Q: What does r2SCAN+rVV10 give for NbNiS4 in P-6m2 (-1.2% (0001) biaxial strain)?
A: The near-Fermi-level density of states (DOS, window half-width ≈ 0.2 eV) is 0.510 states/eV per atom, the strain energy per atom is 3.963 meV/atom and the mean in-plane stress σ_∥ (positive = tensile) is -2.727 GPa.

Task: estimate the MACE-MPA-0 (machine-learned potential) result for AlCuCoTi in P4mm (remark: doubtful: it relaxed to a cell whose proportions differ from the given one's by over 8%).
Answer: lowest zone-center optical phonon frequency (negative if imaginary) 135.0 cm⁻¹

Task: estimate the DFT-PBE result for AlScSi2O7 in C2 (+1.5% (100) biaxial strain) (remark: doubtful).
Answer: m_h* (harmonic average over directions) 2.815 m₀

Q: What does AM05 give for PdSrO2 in P4/mmm (remark: doubtful)?
A: The near-Fermi-level density of states (DOS, window half-width ≈ 0.4 eV) is 0.453 states/eV per atom.

Task: estimate the DFT-PBE result for NiCoO2 in P2/m.
Answer: density 6.654 g/cm^3, average nearest-neighbour interatomic distance 2.096 Å, lattice constant a 3.032 Å, lattice constant b 2.896 Å, unit-cell parameter c 4.253 Å and cell angle beta (conventional cell) 90.13 °

Task: estimate the DFT-PBEsol result for rutile-type iridium oxide (+1.5% (001) biaxial strain).
Answer: V/N 10.8 Å^3/atom
Measurements on unstrained IrO2 (P42/mnm) find a volume of 10.68 Å³/atom (diffraction).

Q: What does DFT-PBEsol give for Cs2AgBiBr6 in P4/mmm (+4.5% uniaxial strain along [100], other dimensions held)?
A: The theoretical band gap is 0.00 eV.
Experimentally, unstrained Cs2AgBiBr6 (cubic) has a band gap of 1.95 eV.

Task: estimate the SevenNet-l3i5 (machine-learned potential) result for Hf2N2S in P63/mmc.
Answer: ΔE_f -1.82 eV/atom

Q: What does DFT (LDA) give for Sn2InAu in P-3m1?
A: The near-Fermi-level density of states (DOS, window half-width ≈ 0.2 eV) is 0.353 states/eV per atom and the Fermi velocity averaged over the Fermi surface is 9.300 10⁵ m/s.

Q: What does PET-OMat-S (machine-learned potential) give for Cd2Sn2MgS5 in Imm2?
A: The V/N is 22.0 Å^3/atom.

Task: estimate the DFT-PBEsol result for Ga4NPAs2 in I-4.
Answer: conduction-band effective mass 0.06 m₀

Task: estimate the SCAN result for GeC3O8 in C2.
Answer: V/N 8.7 Å^3/atom

Q: What does DFT-PBEsol give for cubic perovskite yttrium orthoaluminate?
A: The conduction-band effective mass is 0.45 m₀.

Task: estimate the DFT-PBEsol result for Hf3Zr4N7 in C2/m.
Answer: theoretical band gap 0.00 eV

Task: estimate the MACE-MPA-0+D3(BJ) (machine-learned potential) result for BiMgSbSe4 in C2/m.
Answer: V/N 26.1 Å^3/atom

Task: estimate the PET-OMat-S (machine-learned potential) result for CrMoN2 in P-3m1.
Answer: lowest zone-center optical phonon frequency (negative if imaginary) -43.99 cm⁻¹

Task: estimate the mBJ result for BiAuK2I6 in Fm-3m (remark: doubtful: the gap is so narrow that the bands may be crossed or inverted).
Answer: theoretical direct band gap 1.479 eV

Q: What does GLLB-SC give for 3R-tungsten disulfide in R3m (pressurized to 3 GPa)?
A: The theoretical direct band gap is 2.275 eV.
When WS2 (3R, R3m) at ambient pressure is measured, the smallest direct gap is 2.06 eV (77 K, A exciton transition energy, exciton binding not added).

Q: What does DFT-r2SCAN give for Nb3Zr3C4 in P3m1 (pressurized to 5 GPa)?
A: The V/N is 14.2 Å^3/atom.

Task: estimate the HSE06+D3(BJ) result for GeSn2N4 in Pm.
Answer: theoretical direct band gap 1.765 eV

Task: estimate the LDA+U result for ordered VSnS3.5Se0.5 in P3m1.
Answer: maximum local spin moment 1.499 Bohr magnetons

Q: What does DFT-PBEsol give for arsenopyrite-type cobalt diantimonide (+1% (001) biaxial strain)?
A: The V/N is 19.8 Å^3/atom.

Q: What does SevenNet-l3i5 (machine-learned potential) give for cubic spinel zinc gallate?
A: The V/N is 10.8 Å^3/atom.

Q: What does HSE06@PBE give for Sr6SiGeO2 in Pmma (Pmma order with 67% unlike pairs)?
A: The theoretical band gap is 0.78 eV.

Task: estimate the PET-OMAD-S (machine-learned potential) result for Nb2SiN in P4/mmm.
Answer: compression modulus 199 GPa

Q: What does PBEsol+D3(BJ) give for GaLiC in P63/mmc?
A: The m_h* (harmonic average over directions) is 0.332 m₀.

Task: estimate the DFT (LDA) result for Janus SnSSe.
Answer: ΔE_f -0.41 eV/atom

Task: estimate the PET-MAD-S 1.6 (machine-learned potential) result for Ga2In4Sb3As3 in Cm.
Answer: ΔE_f -0.28 eV/atom

Q: What does SevenNet-0 (machine-learned potential) give for AgLi2F4 in Cmmm?
A: The ΔE_f is -2.10 eV/atom.

Task: estimate the DFT-r2SCAN result for Sn2Ba3 in P43212 (-1% uniaxial strain parallel to [001]).
Answer: average lateral strain 0.281 %

Q: What does BLYP give for Ni5IrFeMn in Pmm2?
A: The theoretical band gap is 0.00 eV.

Q: What does DFT-PBE give for VNbO4 in Cmmm?
A: The ΔE_f is -2.51 eV/atom.